| Formula | Space group | measured | Theory | Volume [Å³/atom] |
|---|---|---|---|---|
| KSrWMoO6 | F-43m | - | r2SCAN+U | 12.8 |
| Ba2MnTcO6 | P-3m1 | - | r2SCAN+U | 14.4 |
| Hf2Zr2In | Cmmm | - | r2SCAN | 22.2 |
| Na3TaS4 | P-43m | - | HSE06 | 41.4 |
| MoNi9 | P-1 | - | PBE | 11.3 |
| Hg3CdS4 | P3121 | - | r2SCAN | 23.5 |
| Mg2Ir2Ge | C2/c | - | r2SCAN | 17.6 |
| B-type Y2O3 | - | Y2O3 (Ia-3): volume = 14.81 Å³/atom (diffraction) | PBE | 14.0 |
| Tl2Hg3S4 | C2/c | volume = 25.07 Å³/atom (293 K, diffraction) | r2SCAN+rVV10 | 25.4 |
| Ca(HSO4)2·H2O | C2/c | - | r2SCAN+rVV10 | 11.8 |
| CdS2O6 | R-3 | - | r2SCAN | 14.5 |
| Sr2CuSbO6 | P-1 | - | r2SCAN | 12.2 |